First-principles data

compound, symmetry, system, theory, remark, calculated Eg [eV], experimental value
orthorhombic KNaTe, "Pnma, No. 62", -, r2SCAN+rVV10, -, 2.7, -
tetragonal RbFeSe2, "I-42d, No. 122", -, r2SCAN+rVV10, -, 0.9, -
CaMgZnN2, P-3m1, -, r2SCAN, -, 1.7, "CaMgZnN2 (alloy, P-3m1): band gap 2.45 eV (300 K, band-to-band photoluminescence peak)"
Heusler Pd2HfSn, -, -, r2SCAN, -, 0.0, -
monoclinic Sb7As5O18, "Pc, No. 7", -, HSE06+D3, -, 3.3, -
orthorhombic Cd2AlCl5, "I222, No. 23", -, HSE06, -, 3.1, -
CuAu-ordered CuAlSe2, P-4m2, -, HSE06, -, 1.9, "CuAlSe2 (chalcopyrite, I-42d): band gap 2.7 eV (direct)"
orthorhombic ErSCl, "Pmmn, No. 59", -, HSE06, 4f levels left out, 3.9, -
tetragonal RaB2S4, "I422, No. 97", -, HSE06, -, 3.6, -
trigonal Pb2(BO3)F, "P321, No. 150", -, HSE06, -, 3.7, -
tetragonal Zn2HfO(PO4)2, "I4cm, No. 108", -, HSE06, -, 4.8, -
tetragonal Cd2AsI, "I-42d, No. 122", -, r2SCAN+rVV10, -, 1.1, -
hexagonal BaInGaP2, "P-6m2, No. 187", -, r2SCAN, -, 0.4, -
chalcopyrite CuBS2, -, -, DD-r2SCANH with spin-orbit coupling, -, 2.8, "band gap 3.61 eV (powder, UV-Vis diffuse reflectance)"
tetragonal GeO2, "I4_1/amd, No. 141", -, HSE06, -, 4.5, GeO2 (amorphous): optical gap 5.63 eV
triclinic LiPHF5, "P-1, No. 2", -, HSE06, -, 10.1, -
cubic NaBaCoH6, "F-43m, No. 216", -, HSE06, -, 4.4, -
beta-Na3PS4, -, -, HSE06, -, 3.4, "Na3PS4 (P-421c): band gap 4.05 eV (powder, UV-vis diffuse reflectance)"
triclinic Tl3SbTe3, "P1, No. 1", -, HSE06, -, 0.8, -
cubic (NH4)2Te, "Fm-3m, No. 225", -, HSE06, -, 3.7, -
tetragonal CaZnH4, "I-42m, No. 121", -, HSE06, -, 4.1, -
monoclinic ordered Na0.5Li1.5S, "P2_1/m, No. 11", start: r²SCAN, GW (G0W0@r2SCAN), -, 5.8, -
monoclinic Na2SnS3, "C2/m, No. 12", -, r2SCAN+rVV10, -, 2.1, -
monoclinic CdSnSiO5, "C2/c, No. 15", -, HSE06, -, 4.2, -
monoclinic LiAlSeS, "Cc, No. 9", -, HSE06, -, 4.2, -
trigonal LiSr2MnH6, "P-3m1, No. 164", -, HSE06, -, 3.2, -
monoclinic Cs2HgS2, "C2/m, No. 12", -, HSE06, -, 3.1, -
trigonal RbTa(AsO4)2, "P-3m1, No. 164", -, HSE06, -, 5.2, -
tetragonal LiMoCrAl5, "P4/mmm, No. 123", treated as non-magnetic, r2SCAN, -, 0.0, -
orthorhombic K2Au3, "Immm, No. 71", -, r2SCAN, -, 0.0, -
hexagonal Li2SmCuAs2, "P6_3mc, No. 186", -, HSE06, 4f levels left out, 0.7, -
orthorhombic RbAuO2, "Cmcm, No. 63", -, DD-r2SCANH with spin-orbit coupling, -, 5.0, -